Simulation summary

ZrRuB [Pmma] | DFT (r2SCAN) | calculated density: 8.48 g/cm³ | formation energy ΔEcp relative to the most competing phases: 46 meV per atom | cohesive energy of the solid: 6.82 eV/atom | electronic DOS g(EF): 0.25 per eV per atom
Mn4O7 [R-3] | r2SCAN+U | cell volume per atom: 10.8 Å^3/atom
Sr2HfGeO6 [I4/m] | hybrid DFT (HSE06) | calculated Eg: 6.40 eV
TmTaC2 [Pnma] | DFT (r2SCAN) | calculated density: 11.58 g/cm³ | formation energy ΔEcp relative to the most competing phases: 91 meV per atom | electronic DOS g(EF): 0.23 per eV per atom
Mg15GaTe16 [C2/m] | hybrid DFT (HSE06) | calculated fundamental gap including spin–orbit effects: 2.32 eV
GeS2 [P42/nmc], interstitial H | the study of a defect (r2SCAN+rVV10, against HSE06's band edges, with one trapped carrier's self-interaction removed) | E_f(defect) at EF = (EV + EC)/2 for the most favorable chemical potentials: 1.11 eV
titanium triselenide [P2_1/m] | hybrid DFT (HSE06) | calculated Eg^dir: 0.71 eV
PtGe2O6 [Pbcn] | hybrid DFT (HSE06) | calculated Eg^dir: 3.28 eV | calculated fundamental gap including spin–orbit effects: 3.29 eV
BaSrSiO4 [Pnma] | DFT (r2SCAN) | calculated density: 5.09 g/cm³ | formation energy ΔEcp relative to the most competing phases: -13 meV per atom | cohesive energy of the solid: 6.13 eV/atom
ramsdellite-type titanium dioxide(001) surface | the study of adsorption in HSE06 (starting from r2SCAN's structures) | E_ads of OH (HSE06): 2.17 eV
reidite (ZrSiO4) [I41/a] | hybrid DFT (HSE06) | cell volume per atom: 9.8 Å^3/atom [experimental value: volume = 9.81 Å³/atom (diffraction)]
SiSe2 [P21/c] | the study of doping limits (r2SCAN+rVV10, against HSE06's band edges) | E_pin(p-type) − E_VBM: -0.43 eV | n-type Fermi-level limit below EC: -0.35 eV
CaZn2WN4 [Pbca] | DFT (r2SCAN) | B0: 131 GPa
niobium monocarbide(10-10) surface [P6_3/mmc] | DFT (r2SCAN) | r2SCAN molecular adsorption energy of H2O: -0.80 eV
RuIrF6 [R-3], (01-12) surface, slab: large | the study of adsorption in HSE06+D4 (starting from r2SCAN's structures) | E_ads(H) from HSE06+D4: -1.27 eV
Bi3Cu3O11 [Pn-3] | DFT (r2SCAN) | enthalpy of formation: -0.71 eV/atom
NaCuMgTe2 [P3m1] | HSEsol | magnetization M: 0.00 Bohr magnetons per atom
MoAs2S [P-1] | HSE06+D3 | enthalpy of formation: -0.42 eV/atom
Mg5Zn2O7 [C2/m] | hybrid DFT (HSE06) | calculated Eg^dir: 5.36 eV
La2SiON2Cl2 [I-4] | r2SCAN+U, at the ground state's structure | estimated energy separation from the Ce³⁺ 5d state to the conduction band minimum: 0.46 eV
Cd2I2BrCl(010) surface [Cmc2_1] | DFT (r2SCAN) | ionization potential: 6.60 eV
diiron boride [Fddd] | DFT (r2SCAN) | G-modulus: 134 GPa | Young modulus: 338 GPa [experimental value: Fe2B (I4/mcm): Young's modulus = 300 GPa]
Cs2Cd2O3 [P2_1/c] | DFT (r2SCAN) | magnetization M: 0.00 Bohr magnetons per atom
Cs2MgCl4 [I4/mmm] | hybrid DFT (HSE06) | calculated Eg^dir: 6.39 eV